Simulation summary

formula, symmetry, case, observed, method, Drude plasma frequency [eV]
Mn7C3, Pnma, -, -, "r²SCAN, from the optical spectrum", 1.48
Be₂Co₃Lu, P6/mmm, -, -, "r²SCAN, from the optical spectrum", 4.83
S₂TeY₄, R3̄m, -, -, "r²SCAN+rVV10, from the optical spectrum", 2.36
NiAs-type SbTi, -, -, -, "r²SCAN, from the optical spectrum", 2.17
MgNa₂Tl, F4̄3m, -, -, "r²SCAN, from the optical spectrum", 4.86
CoFeHo, Imma, -, -, "r²SCAN, from the optical spectrum", 3.57
O₄₀Sr₄Ta₂₅, P2/m, -, -, "r²SCAN, from the optical spectrum", 2.01
MnP-type PtSi, -, -, "PtSi (Pnma): plasma energy = 3.69 eV (film, IR ellipsometry)", "r²SCAN, from the optical spectrum", 4.87
CN₄Ti₅, R3̄m, -, -, "r²SCAN, from the optical spectrum", 6.51
Al₃Fe₄, I4/mmm, -, -, "r²SCAN, from the optical spectrum", 3.24
SeTeTi, P3m1, -, -, "r²SCAN+D4, from the optical spectrum", 2.10
La5GaTe4, I4/m, -, -, "r²SCAN+rVV10, from the optical spectrum", 2.97
InPt₇Sb₂, I4/mmm, -, -, "r²SCAN+rVV10, from the optical spectrum", 5.09
Sr3GaGe3, Imm2, -, -, "r²SCAN, from the optical spectrum", 2.86
C₅Ca₄Ni₃, C2/m, -, -, "r²SCAN, from the optical spectrum", 1.65
Sc4PSe3, Cmmm, "wavelength: 633, thickness: 10", -, "PBEsol, from the optical spectrum", 3.92
Pd₅SnTe₂, I4/mmm, -, -, "r²SCAN, from the optical spectrum", 3.24
BaIn₄Ir, Pmma, -, -, "r²SCAN, from the optical spectrum", 3.38
Sc₂Si, Pnma, -, -, "r²SCAN+rVV10, from the optical spectrum", 1.79
DyIr₂Si₂, P4/nmm, "wavelength: 633, thickness: 10", -, "r²SCAN, from the optical spectrum", 4.17
N₄TiW₃, Pm3̄m, -, -, "r²SCAN, from the optical spectrum", 8.58
Sc2BiO, P4/nmm, -, -, "r²SCAN, from the optical spectrum", 2.41
BaCu₁₀La, Pmmm, "wavelength: 555, thickness: 200", -, "PBEsol, from the optical spectrum", 4.15
Ca₃NiSn₃, C2/m, "wavelength: 633, thickness: 10", -, "r²SCAN, from the optical spectrum", 2.93
Co₃Fe₂Mn, P4/mmm, -, -, "r²SCAN, from the optical spectrum", 4.76
Fe₄Ni₅, I4/mmm, -, -, "r²SCAN, from the optical spectrum", 6.40
Ca₄InO₅, I4/m, -, -, "r²SCAN+rVV10, from the optical spectrum", 2.24
Ni₆Y₃Zn₂, Im3̄m, -, -, "r²SCAN, from the optical spectrum", 2.29
HgNi₂Tb₆, Immm, -, -, "r²SCAN, from the optical spectrum", 1.92
DyZn₅, P6/mmm, -, -, "r²SCAN, from the optical spectrum", 5.33
A15 AuZr₃, -, -, -, "r²SCAN, from the optical spectrum", 3.74
Hf3C2O, C2/m, -, -, "r²SCAN+rVV10, from the optical spectrum", 5.23